[r2SCAN] orthorhombic Nb2Fe2Lu2Sr3As2N6S (Immm, orthorhombic): volume = 17.7 Å3/atom
[r2SCAN+rVV10] monoclinic GaZn2SbN4 (Pm, monoclinic): volume = 11.7 Å3/atom
[r2SCAN] monoclinic MoIn2O6 (C2/c, monoclinic): volume = 12.4 Å3/atom
[r2SCAN+rVV10] NbVS3 (P-1): volume = 17.3 Å3/atom
[r2SCAN] tetragonal Mn3CuLa4P3O4Te (P4/nmm, tetragonal): volume = 18.9 Å3/atom
[r2SCAN] tetragonal Al4Fe4Ge (P4/m, tetragonal): volume = 13.4 Å3/atom
[r2SCAN+rVV10] triclinic Cu9Ge7Mo4Te20 (P-1, triclinic), no spin: volume = 25.8 Å3/atom
[r2SCAN+U] trigonal Fe4BaO7 (P-31c, trigonal): volume = 13.3 Å3/atom; vs measured: Fe4BaO7 (P63/m): volume 13.27 Å³/atom (diffraction)
[r2SCAN] tetragonal Al2IrRh (P4/mmm, tetragonal): volume = 13.3 Å3/atom
[r2SCAN+rVV10] orthorhombic Ag5S3 (Cmcm, orthorhombic): volume = 19.7 Å3/atom
[r2SCAN] monoclinic AlMn3As3 (Cm, monoclinic): volume = 21.6 Å3/atom
[r2SCAN] tetragonal GaZn5Mn4 (P4/m, tetragonal): volume = 14.2 Å3/atom
[r2SCAN] BiVO4 (Cmc21): volume = 12.6 Å3/atom; vs measured: BiVO4 (Pbcn): volume 13.46 Å³/atom (diffraction)
[r2SCAN] BaZnAs2O5 (C2/c): volume = 17.2 Å3/atom
[r2SCAN] trigonal TaRuAgO5 (P3, trigonal): volume = 12.5 Å3/atom
[r2SCAN] monoclinic CuY3O5 (P2_1/m, monoclinic), no spin: volume = 14.2 Å3/atom